DFT results

Calculations on AgSbH6 (P4/mmm) (P4/mmm order with 33% unlike pairs) with HSE06 yield a theoretical Eg of 0.00 eV. Calculations on the Sr-Mg-Ag compound SrMgAg5 (I-4m2) (+0.5% biaxial strain in the (001) plane) with r2SCAN yield a N(E) within ~0.2 eV of EF of 0.365 states/eV per atom, a strain-induced change in total energy of 0.387 meV/atom and a mean in-plane stress σ∥ (positive = tensile) of 0.623 GPa. With PBEsol, we obtain for the Hf-Zr-Al compound Hf2Zr2Al3 (P6/mmm) (+2% biaxial strain in the (0001) plane) an average volume per atom of 19.6 Å³/atom. Calculations on arsenic trioxide (R3m) (-3% uniaxial strain along [1-100]) with LDA (remark: doubtful: it relaxed to a cell whose proportions differ from the given one's by over 8%) yield an average volume per atom of 16.2 Å³/atom. Experiment gives unstrained As2O3 (P21/c) a volume of 16.25 Å³/atom (100 K, diffraction). Calculations on In3GaP2Sb2 (Pm) with rev-vdW-DF2 yield an enthalpy of formation of -0.08 eV per atom. Calculations on Si3Ge7 (I-4m2) (+2.4% uniaxial strain along [100]) with PBEsol yield a strain-induced change in total energy of 4.952 meV/atom and a uniaxial stress σ (positive in tension) of 3.046 GPa. Calculations on the Sr-Ca-Cu compound SrCa2Cu9 (R-3m) (-1% biaxial strain in the (0001) plane) with EV93 yield a theoretical Eg of 0.00 eV. With SCAN, we obtain for AlB2-type zirconium diboride a N(E) within ~0.2 eV of EF of 0.105 states/eV per atom. With PBEsol, we obtain for Au2BaSiS3Se (C2) (C2 order with 40% unlike pairs) an average volume per atom of 24.3 Å³/atom. Calculations on the Fe-Pt-Pd-Ni compound Fe5Pt2PdNi2 (P4/mmm) with BLYP yield a N(E) within ~0.2 eV of EF of 0.686 states/eV per atom, a DOS spin polarization near EF of -52.37 % and a maximum local spin moment of 2.782 Bohr magnetons. Calculations on MnTcF6 (manganese technetium fluoride) (Fm-3m) (no spin) with WC yield a theoretical Eg of 0.00 eV. Calculations on the Mg-Co-Ir-Sn compound MgCoIrSn (F-43m) (+3% biaxial strain in the (110) plane, other dimensions held) with MACE-MPA-0 (machine-learned potential) yield a strain-induced change in total energy of 24.81 meV/atom and a mean in-plane stress σ∥ (positive = tensile) of 7.796 GPa. Calculations on NbMoAl6 (P4/mmm) with HSE06 yield an average volume per atom of 15.3 Å³/atom. With r2SCAN, we obtain for MgHg3Se2Te2 (Cmm2) an average volume per atom of 31.8 Å³/atom. With PBEsol, we obtain for the U-Co-Al compound UCoAl4 (P-62m) (+1% uniaxial strain along [0001]) a theoretical Eg of 0.00 eV. Calculations on Hf3ZrPd4Ge4 (hafnium zirconium palladium germanide) (Pm) with r2SCAN yield a shortest Hf nearest-neighbour distance of 2.753 angstrom and a longest Hf–X distance (X = first-shell neighbor) of 3.487 angstrom.